Computed values

compound & space group & case & functional & remark & result & observed \\
\hline
SrCaAu$_{2}$As$_{2}$ & Imm2 & - & r2SCAN & - & formation enthalpy -0.9 eV per atom & - \\
HfSi2N4 & P21/c & - & r2SCAN & - & calculated bandgap energy 3.3 eV & - \\
MoS & Pnma & - & r2SCAN+rVV10 & - & volume 14 Å^3/atom & - \\
K$_{4}$SrCr$_{3}$O$_{12}$ & P$\bar{3}$ & - & HSE06 & - & formation enthalpy -2.0 eV per atom & - \\
L12 TiNi3 & Pm-3m & - & r2SCAN & - & magnetic moment per atom 0.0 Bohr magnetons per atom & - \\
CdIn$_{2}$PbAs$_{4}$ & I$\bar{4}$2m & - & r2SCAN+rVV10 & - & rigidity modulus 24 GPa; E 64 GPa & - \\
B8 BaO & - & - & r2SCAN & - & compression modulus 75 GPa & BaO (Fm-3m): bulk modulus = 75.4 GPa \\
LaFe$_{4}$Si$_{2}$ & Cmmm & - & r2SCAN & - & formation enthalpy -0.3 eV per atom & - \\
Er$_{2}$LuC$_{2}$ & P2$_{1}$/m & - & r2SCAN & - & formation enthalpy -0.5 eV per atom & - \\
GdFe$_{5}$Al$_{4}$ & Pmmm & - & r2SCAN & - & calculated bandgap energy 0.0 eV & - \\
Sm$_{2}$ZrCo$_{2}$Si$_{3}$ & Cmcm & - & PBEsol & 4f moments left out & highest magnetic moment on any atom 0.28 μ_B; saturation magnetization 0.08 T; magnitude of the spin polarisation of the Fermi-level density of states 6 %; min(E$_{non}$-FM) − E$_{FM}$ 4 meV per magnetic atom & - \\
CoZn & P4/mmm & - & r2SCAN & - & volume 12 Å^3/atom & - \\
SmMn$_{2}$Ge$_{2}$ & P2$_{1}$/m & - & r2SCAN & - & volume 19 Å^3/atom & - \\
Y$_{2}$RuO$_{7}$ & P$\bar{1}$ & - & r2SCAN+rVV10 & - & calculated minimum direct energy gap 0.87 eV & - \\
PdGeS$_{3}$ & Pmma & - & rev-vdW-DF2 & - & volume 21 Å^3/atom & - \\
Ba4O3 & R-3m & - & r2SCAN & - & volume 26 Å^3/atom & - \\
Fe$_{8}$GaGe$_{2}$ & Immm & - & r2SCAN & - & ρ$_{calc}$ 7.78 g/cc; E$_{compound}$ − E$_{competing}$ phases 97 meV per atom; cohesive energy 4.35 eV per atom; total DOS at the Fermi energy 0.50 per eV per atom & - \\
PtMoO$_{5}$ & Cmcm & - & r2SCAN+rVV10 & - & formation enthalpy -1.3 eV per atom & - \\
ScAlSe3 & P21/m & no spin & r2SCAN+rVV10 & - & volume 25 Å^3/atom & - \\
VRuRhIr & Pmmm & - & r2SCAN & - & magnetic moment per atom 0.0 Bohr magnetons per atom & - \\
Cr$_{2}$GeO$_{5}$ & P$\bar{1}$ & - & r2SCAN+U+rVV10 & - & calculated minimum direct energy gap 2.85 eV & - \\
Sr$_{3}$SnO$_{4}$ & P2$_{1}$/m & - & r2SCAN & - & ρ$_{calc}$ 5.35 g/cc; E$_{compound}$ − E$_{competing}$ phases 66 meV per atom; cohesive energy 5.08 eV per atom & - \\
BiPuO$_{4}$ & R$\bar{3}$m & - & HSE06 & - & magnetic moment per atom 0.5 Bohr magnetons per atom & - \\
NbVCo & Imma & - & r2SCAN & - & degree of spin polarisation of a current flowing in the best direction 7 %; maximum altermagnetic spin splitting 0.45 eV; average altermagnetic (AM) splitting of opposite-spin bands 0.062 eV; E(lowest non-altermagnetic order) − E(lowest altermagnetic order) 2.8 meV per magnetic atom & - \\
Ni$_{2}$InAlO$_{5}$ & C2/m & - & r2SCAN+U & - & formation enthalpy -2.0 eV per atom & - \\
CaRuSb$_{2}$Te$_{6}$ & Pmn2$_{1}$ & - & r2SCAN & - & volume 31 Å^3/atom & - \\
DyAlBr$_{6}$ & P312 & - & r2SCAN+rVV10 & - & volume 31 Å^3/atom & - \\
Mg$_{3}$ScN$_{3}$ & P6$_{3}$/mmc & - & r2SCAN & - & volume 12 Å^3/atom & - \\
GaSi & F-43m & - & r2SCAN & - & formation enthalpy 0.3 eV per atom & - \\
Sc$_{2}$TiN$_{3}$ & I4/mmm & (001) facet & r2SCAN & - & E$_{surf}$ 1.3 J/m² & - \\
BaCu$_{3}$NbO$_{5}$ & P$\bar{1}$ & - & HSE06 & - & formation enthalpy -1.9 eV per atom & - \\
MgPd$_{5}$P$_{4}$ & Pmm2 & - & r2SCAN+rVV10 & - & ρ$_{calc}$ 7.24 g/cc; E$_{compound}$ − E$_{competing}$ phases 158 meV per atom; cohesive energy 4.24 eV per atom; total DOS at the Fermi energy 0.40 per eV per atom & - \\